{"formula": "L10 iron platinum", "sg": "#123", "case": "(001) plane strained biaxially by +1%", "xc": "DFT (PBEsol)", "density of states within about 0.2 eV of the Fermi level [states/eV per atom]": 0.669, "mean Fermi velocity [10⁵ m/s]": 4.985, "spin polarisation near the Fermi level [%]": -38.38, "largest spin moment on one atom [μB]": 2.883, "energy relative to the unstrained cell [meV/atom]": 2.708, "mean in-plane stress, positive in tension [GPa]": 3.176, "experiment": "FePt (P4/mmm): ordered moment = 2.8 μB (for Fe, by neutron diffraction, on a bulk sample)"}
{"formula": "HfZrSe₂Te₂", "case": "2D form", "xc": "DFT (PBE)", "remark": "doubtful", "density of states within about 0.2 eV of the Fermi level [states/eV per atom]": 0.171}
{"formula": "Ba₂PbSnO₆", "sg": "#123", "xc": "DFT (LDA)", "remark": "doubtful", "density of states within about 0.2 eV of the Fermi level [states/eV per atom]": 0.074}
{"formula": "titanium mononitride (TiN)", "sg": "#194", "xc": "DFT (r2SCAN)", "density of states within about 0.2 eV of the Fermi level [states/eV per atom]": 0.472, "mean Fermi velocity [10⁵ m/s]": 5.003}
{"formula": "Y2Ru3Ni", "sg": "R-3m", "xc": "RPBE", "density of states within about 0.2 eV of the Fermi level [states/eV per atom]": 0.714}
{"formula": "BaSrFeBiO₆", "sg": "#216", "case": "(001) plane strained biaxially by +1.2%", "xc": "DFT (LDA)", "remark": "not the ground state; doubtful", "density of states within about 0.2 eV of the Fermi level [states/eV per atom]": 0.099, "spin polarisation near the Fermi level [%]": -79.09}
{"formula": "Pd₄Se", "sg": "#114", "case": "under uniaxial strain of +1.5% in the [001] direction, other dimensions fixed", "xc": "DFT (PBE)", "density of states within about 0.2 eV of the Fermi level [states/eV per atom]": 0.502, "energy relative to the unstrained cell [meV/atom]": 1.764, "uniaxial stress, positive in tension [GPa]": 2.342}
{"formula": "TiCoCuAl", "sg": "P4mm", "case": "+1.6% biaxial strain in the (001) plane", "xc": "vdW-DF-cx", "density of states within about 0.2 eV of the Fermi level [states/eV per atom]": 0.749, "mean Fermi velocity [10⁵ m/s]": 2.921}
{"formula": "NbCr2Si6", "sg": "C222", "case": "+2% biaxial strain in the (001) plane, other dimensions held", "xc": "DFT (PBE)", "density of states within about 0.2 eV of the Fermi level [states/eV per atom]": 0.447, "energy relative to the unstrained cell [meV/atom]": 12.70, "mean in-plane stress, positive in tension [GPa]": 7.689}
{"formula": "HfSeTe", "case": "sheet", "xc": "DFT (LDA)", "density of states within about 0.2 eV of the Fermi level [states/eV per atom]": 0.271}
{"formula": "RuNi₂Ge", "sg": "#225", "xc": "RPBE", "density of states within about 0.2 eV of the Fermi level [states/eV per atom]": 1.423, "mean Fermi velocity [10⁵ m/s]": 1.623}
{"formula": "VMo₂CrN₄", "sg": "#187", "case": "under +1.8% shear between [112̄0] and [0001]", "xc": "DFT (PBEsol)", "density of states within about 0.2 eV of the Fermi level [states/eV per atom]": 0.465, "energy relative to the unstrained cell [meV/atom]": 2.406, "shear stress [GPa]": 4.790}
{"formula": "tantalum(IV) selenide (TaSe₂)", "case": "2D form, at the lattice parameters of MoSe₂", "xc": "PBE+rVV10L", "density of states within about 0.2 eV of the Fermi level [states/eV per atom]": 0.937}
{"formula": "Ti₂Ru₄IrAl₃", "sg": "#99", "case": "(001) plane strained biaxially by -0.8%", "xc": "DFT (PBEsol)", "density of states within about 0.2 eV of the Fermi level [states/eV per atom]": 0.468, "energy relative to the unstrained cell [meV/atom]": 2.564, "mean in-plane stress, positive in tension [GPa]": -3.560}
{"formula": "SnPb₂SiGe₄", "sg": "#38", "case": "(010) plane strained biaxially by -0.75%", "xc": "LAK", "remark": "doubtful: the average over energy may be far from the value at the Fermi level itself, and can even change the other way", "density of states within about 0.2 eV of the Fermi level [states/eV per atom]": 0.051}
{"formula": "Rb₂Cu₃S₄", "sg": "#69", "xc": "rSCAN", "density of states within about 0.2 eV of the Fermi level [states/eV per atom]": 0.863}